compound	symmetry	system	theory	remark	result	experimental value
SrMgS2	P4/mmm	-	DSH	-	calculated smallest direct gap 3.126 eV	-
ZnHgTe2	P3m1, No. 156	-	HSE06	-	calculated smallest direct gap 0.691 eV	-
coesite (silica)	-	biaxial ε_∥ = -0.5%, (010) plane	PBEsol+D3(BJ)	-	calculated smallest direct gap 5.999 eV	unstrained SiO2 (P42/mnm): optical gap = 8.75 eV (single crystal, 290 K, optical absorption threshold)
SrZrN2	R-3m, No. 166	-	LDA	-	calculated smallest direct gap 0.639 eV	-
BaAs	C2/m, No. 12	-	HSE06	doubtful	calculated smallest direct gap 0.489 eV	-
Se (selenium)	C2/m, No. 12	under 2 GPa pressure	LC-ωPBE	-	calculated smallest direct gap 4.968 eV	Se (P3221) at ambient pressure: smallest direct gap = 1.95 eV (at an unstated temperature)
chalcopyrite cadmium germanium phosphide	-	(001) in-plane biaxial strain of +1%, no out-of-plane cell relaxation	HSE06	-	calculated smallest direct gap 1.516 eV; energy relative to the unstrained cell 2.309 meV/atom; mean in-plane stress, positive in tension 1.609 GPa	unstrained CdGeP2 (chalcopyrite, I-42d): band gap = 1.8 eV (298 K)
stannite Cu2ZnGeS4	I-42m	+0.8% uniaxial strain along [001]	HSE06	-	calculated smallest direct gap 1.705 eV; energy relative to the unstrained cell 0.230 meV/atom; uniaxial stress, positive in tension 0.493 GPa	unstrained Cu2ZnGeS4 (stannite, I-42m): band gap = 2.25 eV (300 K, direct)
AgAu2PSe4	I222, No. 23	under 1.5 GPa pressure	mBJ	-	calculated smallest direct gap 1.155 eV	-
Ga3P2As	I-4m2, No. 119	(001) in-plane biaxial strain of -3%, no out-of-plane cell relaxation	DD-r2SCANH	-	calculated smallest direct gap 2.320 eV	-
BaSr3Mg2As4	Cm, No. 8	uniaxial strain ∥ [001]: -0.75%	DD-r2SCANH	-	calculated smallest direct gap 2.077 eV	-
Ge5SSe2Te2	I4mm, No. 107	-	rev-vdW-DF2	-	calculated smallest direct gap 0.466 eV	-
ScAuS2	R3m	-	DD-PBE0+SOC	-	calculated smallest direct gap 1.925 eV	-
Cu2ZnI4	I-42m	-	HSE06	-	calculated smallest direct gap 3.092 eV	Cu2ZnI4 (I-42m): band gap = 3.1 eV (film, optical absorption)
BeCd3Se2Te2	Pmm2, No. 25	in the unit cell of BeMg3Se2Te2	HSE06	-	calculated smallest direct gap 1.648 eV	-
PbF4	I4/mmm	+0.5% biaxial strain in the (001) plane	HSE06@PBE	-	calculated smallest direct gap 4.087 eV	-
hexagonal mercuric oxide	-	-	TASK	-	calculated smallest direct gap 2.082 eV	-
MgZnO2	P-6m2	+1.6% uniaxial strain along [1-100]	HSE06	-	calculated smallest direct gap 3.742 eV	MgZnO2 (alloy, P63mc): band gap = 4.5 eV (film)
NaLiBe2Sb2	P-3m1, No. 164	uniaxial strain ∥ [11-20]: +1.2%	evGW0@r2SCAN	-	calculated smallest direct gap 2.269 eV	-
YScCu2O2Te2	P4mm, No. 99	-	TASK	-	calculated smallest direct gap 1.655 eV	-
Rb2SeCl4IBr	I4mm, No. 107	-	HSE06	-	calculated smallest direct gap 2.817 eV	-
AuAgCl6	R-3, No. 148	biaxial ε_∥ = -1%, (0001) plane	HSE06	-	calculated smallest direct gap 1.592 eV	-
Ca2PbBr6	C2/m, No. 12	biaxial ε_∥ = +1.2%, (001) plane	HSE06+D3(BJ)	-	calculated smallest direct gap 4.274 eV; energy relative to the unstrained cell 0.976 meV/atom; mean in-plane stress, positive in tension 0.399 GPa	-
Sr2AlAsO6	Fm-3m, No. 225	-	r2SCAN	-	calculated smallest direct gap 2.210 eV	-